Calculated properties

| Formula | Space group | System | measured | Functional | Atomic volume [A^3/atom] |
|---|---|---|---|---|---|
| MgScSe2I | No. 119 | - | - | LDA | 28 |
| La3YN | No. 221 | - | - | GGA-PBE | 29 |
| TiCrC2 | R-3m | - | - | GGA-PBEsol | 9 |
| CdInS2Cl | No. 10 | - | - | PET-MAD-S 1.6 (machine-learned potential) | 24 |
| Pt | No. 225 | - | volume = 15.08 Å³/atom (diffraction) | AM05 | 15 |
| AlB2-type YB2 | - | - | volume = 12.12 Å³/atom (diffraction) | GGA-PBEsol | 12 |
| orthorhombic Ca2Si | - | -3% uniaxial strain along [010] | - | GGA-PBEsol | 26 |
| WMo | No. 40 | +3.6% biaxial strain in the (010) plane | - | GGA-PBEsol | 16 |
| Sn2GeSi | No. 160 | - | - | r2SCAN+D3(BJ) | 28 |
| diamond (C) | - | - | volume = 5.67 Å³/atom (293 K, diffraction) | optB88-vdW | 6 |
| FePtNi6 | No. 123 | +1% uniaxial strain along [100] | - | GGA-PBEsol | 11 |
| MgZnSSe | No. 156 | - | - | r²SCAN | 23 |